Computed values

Q: What does r2SCAN give for Cu2CdSnSe3Te in No. 8 (-1.5% (010) biaxial strain, out-of-plane dimension fixed)?
A: The strain energy is 4.848 meV per atom and the mean in-plane stress σ_∥ (positive = tensile) is -2.070 GPa.

Q: What does HSE06 give for CdHgSe2 in No. 115 (at 8 GPa)?
A: The lattice parameter along the a axis is 4.197 angstrom, the c-axis lattice parameter is 11.78 angstrom, the volumetric mass density is 7.538 g/cm^3, the mean distance to the closest neighbouring atom is 2.561 angstrom and the mean bond length between the Se site and its 4 nearest neighbours is 2.564 angstrom.

Q: What does OFR2 give for Ba2TiGeO6 in Fm-3m?
A: The formation energy per atom is -2.79 eV per atom.

Task: estimate the PBEsol+DMFT result for Zr4CoPd in P4/mmm (on the lattice of Ti4CoPd).
Answer: highest long-lived on-site d-electron moment in the paramagnetic (PM) phase 0.249 μB, largest instantaneous d-shell magnetic moment 1.417 μB and mass enhancement factor 1.134

Q: What does PET-OMat-S (machine-learned potential) give for TiTa2Sb in No. 40?
A: The lowest zone-center optical phonon frequency (negative if imaginary) is 81.61 cm^-1.

Q: What does r2SCAN give for In3Ga5P2As6 in No. 160 (shear strain of +1.2% between the [1-100] and [0001] directions)?
A: The strain energy is 0.370 meV per atom and the shearing stress is 0.407 GPa.

Q: What does PBEsol give for K2RbYI6 in No. 146 (remark: doubtful: two programs disagree under PBEsol)?
A: The electron band mass is 3.34 m₀.

Task: estimate the AFQMC result for SrAg2S2 in No. 164.
Answer: cohesive energy 3.700 eV per atom

Task: estimate the PBEsol result for TiSiC2 in No. 160 (uniaxial strain ∥ [0001]: -0.5%).
Answer: cell volume per atom 11.5 Å³/atom

Q: What does LDA give for V3WSi2 in No. 42?
A: The calculated band gap E_g is 0.00 eV.

Task: estimate the AM05 result for MgCd3O4 in No. 215.
Answer: calculated band gap E_g 0.51 eV

Task: estimate the TASK result for AsSeCl in No. 12.
Answer: calculated band gap E_g 1.58 eV

Q: What does r2SCAN+rVV10 give for LaFBrI in No. 160 (remark: doubtful)?
A: The electron band mass is 2.43 m₀.

Q: What does PBEsol give for Sc3CoIn2 in No. 123 ((110) plane strained biaxially by -2.4%)?
A: The spin polarization near the Fermi level is -5.16 %, the maximum site-projected spin moment is 0.825 μB and the mean in-plane stress σ_∥ (positive = tensile) is -4.455 GPa.

Q: What does HISS give for MgCd2S2Te in No. 156 (at 3 GPa)?
A: The calculated band gap E_g is 1.36 eV.

Task: estimate the PBEsol result for rock salt ScS (uniaxial strain ∥ [001]: -1.5%).
Answer: lowest zone-center optical phonon frequency (negative if imaginary) 321.5 cm^-1

When Ba2ZnO3 (C2/c) is measured, the volume is 17.36 Å³/atom (diffraction).
Q: What does HSE06 give for Ba2ZnO3 in Pnma?
A: The cell volume per atom is 17.2 Å³/atom.

Q: What does BLYP give for Mg2Cd3SeTe4 in No. 160?
A: The electron band mass is 0.10 m₀.

Q: What does PBEsol give for Ti5Rh4Al in P4/mmm?
A: The lowest zone-center optical phonon frequency (negative if imaginary) is 60.53 cm^-1.

Task: estimate the rVV10 result for In2TeSe in No. 8 (uniaxial strain ∥ [010]: +2%) (remark: doubtful: it relaxed to a cell whose proportions differ from the given one's by over 8%; without LO-TO splitting).
Answer: highest phonon wavenumber at q = 0 (without LO–TO splitting) 185 cm^-1

Q: What does r2SCAN give for trigonal BaSi2 in No. 164?
A: The lowest zone-center optical phonon frequency (negative if imaginary) is 138.6 cm^-1.

Q: What does HSE06 give for Cs2K2Cd4AsP3 in Cm (remark: doubtful: it includes the strain energy of another functional's geometry)?
A: The energy relative to the composition-weighted average of CsKCd2P2 and CsKCd2As2 in their P-3m1 forms is 2.568 meV per atom.

Q: What does r2SCAN give for SrInAlTeSe3 in No. 39?
A: The lattice parameter along the a axis is 6.700 angstrom, the lattice parameter b is 11.29 angstrom, the c-axis lattice parameter is 11.38 angstrom, the volumetric mass density is 4.581 g/cm^3 and the mean distance to the closest neighbouring atom is 2.598 angstrom.

Q: What does r2SCAN give for Ti3Mo5 in No. 99?
A: The calculated band gap E_g is 0.00 eV.